Task: estimate the r2SCAN+D4 result for cubic Br3 P1 S1 (space group No. 205).
Answer: E$_{f}$ -0.36 eV per atom

Q: What does r2SCAN meta-GGA give for orthorhombic Al1 Co1 O4 V1 (space group No. 74)?
A: The E$_{f}$ is -2.47 eV per atom.

Q: What does r2SCAN+D3 give for KHg5Br11 (space group C2/m)?
A: The E$_{f}$ is -0.72 eV per atom.

Q: What does PBE0 give for rhombohedral Be3 F12 Sc2 (space group No. 167)?
A: The E$_{f}$ is -3.79 eV per atom.

Experiment gives O4 Rb2 U1 (I4/mmm) a formation enthalpy of -1922.7 kJ/mol (298.15 K, solution calorimetry).
Task: estimate the GGA-PBE result for tetragonal O4 Rb2 U1 (space group No. 139).
Answer: E$_{f}$ -2.63 eV per atom

Q: What does r2SCAN+rVV10 give for trigonal Br9 Cs3 Sn2 (space group No. 156)?
A: The E$_{f}$ is -1.42 eV per atom.

Task: estimate the r2SCAN+rVV10 result for Tl2CN2 (space group P-1).
Answer: E$_{f}$ 0.06 eV per atom

Experiment gives PtAl2 (Fm-3m) a formation enthalpy of -252 kJ/mol (quoted from the de Boer and Pretorius compilations).
Task: estimate the r2SCAN meta-GGA result for fluorite-type PtAl$_{2}$.
Answer: E$_{f}$ -0.97 eV per atom

Experiment gives C1 Li2 O3 (C2/c) a formation enthalpy of -1200 kJ/mol, or -2.1 eV/atom (thermochemical compilation).
Q: What does r2SCAN+rVV10 give for monoclinic C1 Li2 O3 (space group No. 5)?
A: The E$_{f}$ is -2.05 eV per atom.

Q: What does r2SCAN meta-GGA give for Sc$_{2}$SnC MAX phase?
A: The E$_{f}$ is -0.79 eV per atom.

Task: estimate the r2SCAN meta-GGA result for monoclinic I1 K1 O6 Ra2 (space group No. 12).
Answer: E$_{f}$ -1.90 eV per atom

Q: What does GGA-PBE give for monoclinic Cs1 F7 La2 (space group No. 15)?
A: The E$_{f}$ is -3.82 eV per atom.

Task: estimate the r2SCAN meta-GGA result for orthorhombic Eu4 Ni1 Pt3 (space group No. 25).
Answer: E$_{f}$ -0.81 eV per atom

Q: What does r2SCAN+U give for triclinic Co3 H2 O10 P2 (space group No. 2)?
A: The E$_{f}$ is -1.76 eV per atom.

Q: What does r2SCAN+rVV10 give for monoclinic Pd1 Rb2 Se4 (space group No. 12)?
A: The E$_{f}$ is -0.81 eV per atom.

Task: estimate the HSE06 hybrid DFT result for cubic Br3 Fe1 Rb1 (space group No. 221).
Answer: E$_{f}$ -1.34 eV per atom

Task: estimate the GGA-PBE result for rhombohedral Cl6 In3 Y1 (space group No. 146).
Answer: E$_{f}$ -1.47 eV per atom

Q: What does GGA-PBEsol give for Li2NbO2F (space group P63/mmc)?
A: The E$_{f}$ is -2.64 eV per atom.

Task: estimate the r2SCAN+rVV10 result for orthorhombic As2 K1 Te1 (space group No. 62).
Answer: E$_{f}$ -0.50 eV per atom

Q: What does r2SCAN meta-GGA give for AuSnF8 (space group C2/c)?
A: The E$_{f}$ is -1.77 eV per atom.

Task: estimate the r2SCAN+U result for monoclinic Na1 Ni2 O6 Te1 (space group No. 5).
Answer: E$_{f}$ -1.32 eV per atom

Task: estimate the optB86b-vdW result for BiCdSe2I (space group C2/m).
Answer: E$_{f}$ -0.47 eV per atom

Q: What does r2SCAN meta-GGA give for BaMnBiSb (space group Imm2)?
A: The E$_{f}$ is -0.78 eV per atom.

Q: What does r2SCAN+rVV10 give for trigonal Cu3 I6 In1 (space group No. 157)?
A: The E$_{f}$ is -0.33 eV per atom.

As measured, Na2 O6 S2 (phase not stated) has a formation enthalpy of -399.9 kcal/mol (298 K).
Task: estimate the GGA-PBE result for orthorhombic Na2 O6 S2 (space group No. 58).
Answer: E$_{f}$ -1.57 eV per atom

Task: estimate the r2SCAN meta-GGA result for Cd2As3I (space group C2/c).
Answer: E$_{f}$ -0.30 eV per atom

In experiments on H3 La1 O3 (amorphous), the formation enthalpy is -1410 kJ/mol.
Task: estimate the r2SCAN+D4 result for orthorhombic H3 La1 O3 (space group No. 44).
Answer: E$_{f}$ -1.99 eV per atom

Task: estimate the GGA-PBE result for Ta3RhB4 (space group C2/m).
Answer: E$_{f}$ -0.70 eV per atom

Q: What does r2SCAN meta-GGA give for BeB2C2 (space group P-4n2)?
A: The E$_{f}$ is 0.10 eV per atom.

Q: What does r2SCAN+U give for tetragonal Mo1 Nb1 O4 (space group No. 109)?
A: The E$_{f}$ is -2.59 eV per atom.

Q: What does r2SCAN+rVV10 give for trigonal Hf2 O6 Rb1 Sc1 (space group No. 164)?
A: The E$_{f}$ is -3.43 eV per atom.

Q: What does r2SCAN+U give for monoclinic Co6 Fe3 Ge3 O16 (space group No. 8)?
A: The E$_{f}$ is -1.58 eV per atom.